Crystal  Space group  System  Functional  Remark  V/N [Å³ per atom]  observed
Hg₄Mg₃Se₂Te₅  R3m  -  revPBE0  -  33  -
Y₃RuNi₂  P4/mmm  -  r2SCAN  -  19  -
MgZn₂O₃  Immm  -  MACE-MPA-0 (machine-learned potential)  -  11  -
Ta₃In  Pm3̄n  -  PBEsol  -  18  -
Pt₇In  Fm3̄m  -  r2SCAN  -  16  -
Sc₂GeTe  P6₃/mmc  -  r2SCAN  -  23  -
NiZnAs  P4/nmm  -  SevenNet-l3i5 (machine-learned potential)  -  15  -
Zr2AgAl2  P4/mbm  -  N12  -  19  -
3R-molybdenum(IV) selenide  -  uniaxial [112̄0] strain of -2%  HSE06+D3  -  20  -
ordered In₀.₇₅Al₀.₂₅P  R3m  -  r²SCAN+SOC  -  24  -
MgZn3Te4  R3m  -  PET-MAD-S 1.6 (machine-learned potential)  -  30  -
In₂GaAl₂Sb₅  R3m  at 1 GPa  LDA  -  30  -
SrZnGa2O5  C2  -  r²SCAN+D4  -  13  -
KNaLiAlH6  F-43m  -  r2SCAN  -  11  -
InAlPAs  Pmm2  (010)-plane biaxial strain: -1.2%  r2SCAN  -  24  -
K₂MgGeTe₄  I4̄2m  -  WC  -  32  -
Ca₂MgPd₂  Immm  -  HSE06  -  23  -
SrHfN₂  P4/nmm  -  mBEEF  -  17  -
TiTaMo₂  F4̄3m  -  r²SCAN+SOC  -  16  -
ordered Mg₀.₅Zn₀.₅O  P4/mmm  at 10 GPa  rigid-ion Morse (force field)  -  9  -
CaS3  Aea2  -  SOGGA  -  21  -
Ga2TeS  R3m  -  PET-MAD-S 1.6 (machine-learned potential)  doubtful: it relaxed to a cell whose proportions differ from the given one's by over 8%  23  -
BaMgSe₂  P6₃/mmc  -  SG4  -  26  -
V₅Fe  Cmmm  -  HISS  -  12  -
Ba2MgIn3  Cm  +0.75% biaxial strain in the (001) plane  HISS  -  33  -
SrHf2Pt2  I4/mmm  -  PBEsol  -  23  -
Zr4Nb4SiGe3  I4mm  -  r²SCAN+SOC  -  19  -
CuAu-ordered AISe  -  -  PBEsol  -  27  AgInSe2 (I-42d): volume 27.00 Å³/atom (diffraction)
LuInGa₂N₄  P3m1  -  PBEsol  -  14  -
zinc-blende beryllium monosulfide  -  (111)-plane biaxial strain: -1%  GAM  -  15  -
BeAg₂TiS₄  I4̄2m  -  PBEsol  -  20  -
MnCo  P4/mmm  -  PBEsol  -  10  -